First-principles data

Task: estimate the HSE06@PBE result for Ge5SiN8 (Pm) (under uniaxial strain of +1% in the [010] direction).
Answer: computed smallest direct gap 3.974 eV

Task: estimate the revPBE result for a nanosheet of ZrTe2O8 (in the ZrMo2O8 lattice).
Answer: computed smallest direct gap 2.527 eV

Task: estimate the PBEsol result for KNaH2O2 (Pm) (in the RbNaH2O2 lattice).
Answer: computed smallest direct gap 2.598 eV

Task: estimate the PW91 result for W3MoSe4Te4 (P3m1).
Answer: computed smallest direct gap 0.647 eV

Task: estimate the GW (G0W0@PBE) result for SnPtS4 (P2/m) (+1% equibiaxial strain in (001)).
Answer: computed smallest direct gap 1.884 eV

Task: estimate the HSE06@PBE result for Ge3Sn2SiN8 (Pm) (+3% strain along the [100] axis, no transverse cell relaxation).
Answer: computed smallest direct gap 2.498 eV

Task: estimate the HSE06@PBE result for Bi5SbSe4Te5 (Cm).
Answer: computed smallest direct gap 0.354 eV

Q: What does HSEsol give for CsLiCrO4 (cesium lithium chromate) (F-43m) (-1.5% equibiaxial strain in (111))?
A: The computed smallest direct gap is 4.189 eV.

Task: estimate the HSE06@PBE result for Ag3AsSe3 (R3c).
Answer: computed smallest direct gap 1.841 eV

Experimentally, GaN (P63mc) has a band gap of 3.39 eV (300 K).
Task: estimate the GW (G0W0@LDA) result for GaN (gallium(III) nitride).
Answer: computed smallest direct gap 2.936 eV

Experiment gives unstrained BAs (zinc blende, F-43m) a smallest direct gap of 4.12 eV (300 K, spectroscopic ellipsometry).
Task: estimate the WC result for wurtzite BAs (P63mc) (-1% biaxial strain in the (0001) plane).
Answer: computed smallest direct gap 2.396 eV

Task: estimate the LDA result for TlGaSSe (P3m1) (remark: doubtful: the gap is so narrow that the bands may be crossed or inverted).
Answer: computed smallest direct gap 0.145 eV

Task: estimate the PBE result for a nanosheet of HfZrN2I2.
Answer: computed smallest direct gap 1.851 eV

Q: What does HSE06@PBE give for a nanosheet of Ga4SeS3 (εyy = +1.6%, other strain components zero, y in-plane and ⊥ shortest lattice vector)?
A: The computed smallest direct gap is 3.024 eV.

Experimentally, LiBiO3 (Pccn) has an optical gap of 1.8 eV (diffuse reflectance).
Task: estimate the HSE06@PBE result for LiBiO3 (lithium bismuthate) (R-3c).
Answer: computed smallest direct gap 1.511 eV

Task: estimate the HSE06@PBE result for Cd2SeTe (R3m) (-2.4% equibiaxial strain in (0001)).
Answer: computed smallest direct gap 0.822 eV

Task: estimate the HSE06@PBE result for Al4Te2SeS (P3m1) (at 0.5 GPa).
Answer: computed smallest direct gap 1.899 eV

Task: estimate the PBE result for tetragonal PbTiO3 (P4mm) (-1.6% biaxial strain in the (001) plane) (remark: doubtful: it relaxed to a cell whose proportions differ from the given one's by over 8%).
Answer: computed smallest direct gap 2.751 eV

Task: estimate the PBE0 result for Mg3As2O8 (P21/c) (in the Mg3P2O8 lattice).
Answer: computed smallest direct gap 6.503 eV

Task: estimate the LDA result for a sheet of BiSbSeTe2.
Answer: computed smallest direct gap 1.208 eV

Task: estimate the PBE result for a sheet of GeSb2Te4.
Answer: computed smallest direct gap 0.555 eV

In the lab, Cd0.5Zn0.5S0.5Se0.5 (wurtzite, P63mc) shows a band gap of 2.43 eV (film, 300 K, optical transmission).
Task: estimate the HSE06+D3(BJ) result for CdZnSSe (P3m1) (on the lattice of HgZnSSe).
Answer: computed smallest direct gap 1.844 eV

Q: What does B3LYP give for SiGe (P21/m) (-1.2% biaxial strain in the (001) plane)?
A: The computed smallest direct gap is 1.691 eV.

Task: estimate the PBE+D3(BJ) result for CuGaBr4 (P2/m).
Answer: computed smallest direct gap 0.383 eV

Task: estimate the HSE06@PBE result for Ag2CdHgAs2S6 (P1).
Answer: computed smallest direct gap 2.417 eV

Q: What does PBEsol give for TiZr2O6 (Immm)?
A: The computed smallest direct gap is 1.900 eV.

Q: What does LDA give for CaMgAsI (Pmm2)?
A: The computed smallest direct gap is 1.367 eV.

Task: estimate the HSE06 result for YTaBr7Cl (P1).
Answer: computed smallest direct gap 2.451 eV

Q: What does GW (G0W0@PBE) give for Cd2BVO6 (R3)?
A: The computed smallest direct gap is 4.255 eV.

Task: estimate the HSE06@PBE result for Al4Ga4P5As3 (Cm).
Answer: computed smallest direct gap 2.058 eV

Q: What does HSE06@PBE give for GaIn3O6 (Pm)?
A: The computed smallest direct gap is 2.645 eV.

Task: estimate the PBEsol result for Mg2CdO3 (C2/m) (+1.5% biaxial strain in the (100) plane, other dimensions held).
Answer: computed smallest direct gap 2.150 eV